DFT results

## NbAs2 (space group C2/m, monoclinic)
DFT (r2SCAN) results
average volume per atom: 18.2 Å3/atom
experiment: volume 18.01 Å³/atom (295 K, diffraction)

## AuAsTe (space group Pca21, orthorhombic)
r2SCAN+D4 results
average volume per atom: 26.2 Å3/atom

## Hf5Si3N (space group Cmcm, orthorhombic)
r2SCAN+rVV10 results
average volume per atom: 16.2 Å3/atom

## BaNb2O6 (space group R3m)
DFT (r2SCAN) results
average volume per atom: 14.0 Å3/atom
experiment: BaNb2O6 (P21/c): volume 13.86 Å³/atom (diffraction)